Calculated properties

crystal  symmetry  system  method  remark  result  expt.
CdZn2Se3 (cadmium zinc selenide)  P3m1  -  Stillinger-Weber (force field)  -  volume per atom 24 A^3/atom  -
LiAlO2  P41212  -  MACE-MPA-0 (machine-learned potential)  -  E_form -2.9 eV per atom  formation enthalpy = -1190 kJ/mol (298 K, Kubaschewski's thermochemical tables)
SnSi2Ge3  P3m1  -  GGA-PBEsol  -  bulk modulus B0 68 GPa  -
HfZrC2 (hafnium zirconium carbide)  R-3m  (10-10) surface plane, 3.8 Å thin film  GGA-PBEsol  -  surface energy per unit area 3.0 J/m²  -
GeZnSnO4  Imma  -  optB88-vdW  -  conduction-band effective mass 0.99 m_e  -
GeSb2Se4  R3m  2D sheet, 1-layer slab  HSE  -  calculated energy band gap 0.3 eV  -
AuCuSn2 intermetallic  P-3m1  -  GGA-PBEsol  without LO-TO splitting  maximum zone-center phonon frequency (no LO-TO splitting) 213 cm^-1  -
zinc blende gallium bismide (110)  F-43m  8.9 Å thin film  GGA-PBEsol  -  E_vac − E_VBM 4.1 eV  -
Pd5PtGe3 (palladium platinum germanide)  Amm2  -  PET-OMAD-S (machine-learned potential)  -  E_form -0.6 eV per atom  -
monoclinic gallium sesquioxide (100)  -  17.9 Å thin film  DFT-LDA  doubtful: it includes the strain energy of another functional's geometry  surface energy per unit area 0.8 J/m²  -
Hf4CNS2  P-3m1  neutral V(N) defect, 32-atom supercell, elemental reference states  DFT-LDA  doubtful: it includes the strain energy of another functional's geometry  E_f 4.5 eV  -
NiAl7 intermetallic  P-1  neutral N(i) defect, 32-atom cell, Ni-rich growth conditions  GGA-PBE  doubtful: it includes the strain energy of another functional's geometry  E_f -0.7 eV  -
Li2PbGeS4  I-42m  (100) surface, 6.5 Å film  r²SCAN  -  E_vac − E_VBM 6.6 eV  -
CrSiTe3  R-3  -  r²SCAN  -  hole eff. mass (directional harmonic avg.) 0.782 m_e; maximum spin magnetic moment on a single atom 3.303 Bohr magnetons  ordered moment = 2.86 μB (layered rhombohedral, single crystal, for Cr, 2 K, dc magnetization)
4H-carborundum  -  Ga(Si) defect (site 2 of 2), 1 of 16 replaced  GGA-PBE  doubtful: it includes the strain energy of another functional's geometry  energy of substitution 2.5 eV  -
SrZn2Sb2 (strontium zinc antimonide)  P-3m1  (11-20) surface plane, 6.7 Å thin film  r²SCAN  -  calculated Eg (direct) 0.966 eV  bulk SrZn2Sb2 (P-3m1): band gap = 0.27 eV (polycrystal, thermal gap from the Seebeck maximum)